{"formula": "MgSnCl6", "sg": "R-3", "xc": "r2SCAN+D3(BJ)", "electron effective mass m* [m_e]": 0.78}
{"formula": "NaTl3Br4", "sg": "No. 65", "case": "+1% uniaxial strain along [010]", "xc": "DFT-r2SCAN", "remark": "without LO-TO splitting", "highest-frequency Γ mode without LO–TO splitting [cm-1]": 115}
{"formula": "Ta2W2Mo", "sg": "No. 107", "xc": "DFT-PBEsol", "enthalpy of formation [eV/atom]": -0.13}
{"formula": "AgLa2Y", "sg": "No. 119", "case": "on the lattice of MgLa2Y", "xc": "DFT-r2SCAN", "remark": "doubtful: the average over energy may be far from the value at the Fermi level itself, and can even change the other way", "DOS within ~0.2 eV of EF [states/eV per atom]": 1.687}
{"formula": "Ge2Se3", "sg": "No. 148", "xc": "r2SCAN+rVV10", "remark": "doubtful: two programs disagree under rVV10", "unit-cell edge length c [Å]": 19.00}
{"formula": "SnTi2Se6", "sg": "R-3", "xc": "MS-PBEl", "DOS within ~0.4 eV of EF [states/eV per atom]": 0.257}
{"formula": "HfPt4Se9Te", "sg": "No. 156", "case": "+2.4% biaxial strain in the (0001) plane, other dimensions held", "xc": "rVV10", "remark": "without LO-TO splitting", "highest-frequency Γ mode without LO–TO splitting [cm-1]": 206}
{"formula": "Heusler Co2MnGa", "case": "+0.8% uniaxial strain along [110]", "xc": "DFT-PBEsol", "net magnetization [μB/atom]": 1.02, "expt.": "unstrained Co2MnGa (L21, Fm-3m): saturation moment per atom = 1.01 μB (spontaneous magnetisation at 4.2 or 5 K)"}
{"formula": "InSnCu4", "sg": "No. 216", "case": "on the lattice of InNbCu4", "xc": "optB88-vdW", "DOS within ~0.2 eV of EF [states/eV per atom]": 0.225}
{"formula": "Ga6N2P3As", "sg": "No. 156", "xc": "DFT-PBEsol", "wavenumber of the lowest-lying optical phonon at the Brillouin zone centre (negative if imaginary) [cm-1]": 45.40}
{"formula": "GaBNAs", "sg": "Amm2", "xc": "r2SCAN+D3(BJ)", "electron effective mass m* [m_e]": 0.58}
{"formula": "BaInO6I", "sg": "No. 149", "xc": "B3LYP", "bulk modulus B [GPa]": 80}
{"formula": "GeZr2S3Se3", "sg": "No. 156", "case": "+1.5% biaxial strain in the (10-10) plane, other dimensions held", "xc": "rVV10", "wavenumber of the lowest-lying optical phonon at the Brillouin zone centre (negative if imaginary) [cm-1]": 18.14}
{"formula": "SbInSe2", "sg": "R-3m", "xc": "DFT-r2SCAN", "Voigt–Reuss–Hill shear modulus [GPa]": 22.36, "E_VRH [GPa]": 56.59, "elastic modulus C11 [GPa]": 78.66, "elastic modulus C12 [GPa]": 23.70, "elastic modulus C13 [GPa]": 30.93, "elastic modulus C33 [GPa]": 44.37}
{"formula": "SrAg2Au", "sg": "R3m", "xc": "DFT-PBEsol", "remark": "without LO-TO splitting", "highest-frequency Γ mode without LO–TO splitting [cm-1]": 166}
{"formula": "CdHgS2", "sg": "No. 122", "case": "+1.5% biaxial strain in the (100) plane", "xc": "DFT-r2SCAN", "remark": "without LO-TO splitting", "highest-frequency Γ mode without LO–TO splitting [cm-1]": 280}
{"formula": "orthorhombic antimony trisulfide", "xc": "PET-OMat-S+D3(BJ) (machine-learned potential)", "wavenumber of the lowest-lying optical phonon at the Brillouin zone centre (negative if imaginary) [cm-1]": 28.13}
{"formula": "zinc sulfide", "sg": "No. 186", "case": "at 10 GPa", "xc": "Stillinger-Weber (force field)", "volume [Å^3/atom]": 18.4, "expt.": "ZnS (16-layer polytype, P63mc) at ambient pressure: volume = 19.78 Å³/atom (diffraction)"}
{"formula": "AuBiO2", "sg": "No. 12", "xc": "DFT-r2SCAN", "volume [Å^3/atom]": 18.1}
{"formula": "La3GaC", "sg": "Pm-3m", "xc": "PET-OMat-S (machine-learned potential)", "Voigt–Reuss–Hill shear modulus [GPa]": 33.23, "E_VRH [GPa]": 82.99, "elastic modulus C11 [GPa]": 106.0, "elastic modulus C12 [GPa]": 29.54, "elastic modulus C44 [GPa]": 30.27, "polycrystalline Poisson's ratio ν (Hill average)": 0.249}
{"formula": "HfPt3S8", "sg": "No. 164", "case": "-1.5% biaxial strain in the (0001) plane", "xc": "HSE06+D3(BJ)", "calculated band gap [eV]": 0.50}
{"formula": "IrSb2", "sg": "No. 225", "xc": "RPA@r2SCAN", "enthalpy of formation [eV/atom]": -0.18}
{"formula": "Ru7Pt", "sg": "Fmm2", "xc": "DFT-PBEsol", "θD from elastic constants [K]": 515.4}
{"formula": "GaAlTe2Se", "sg": "Cmc21", "xc": "MACE-MPA-0+D3(BJ) (machine-learned potential)", "enthalpy of formation [eV/atom]": -0.46}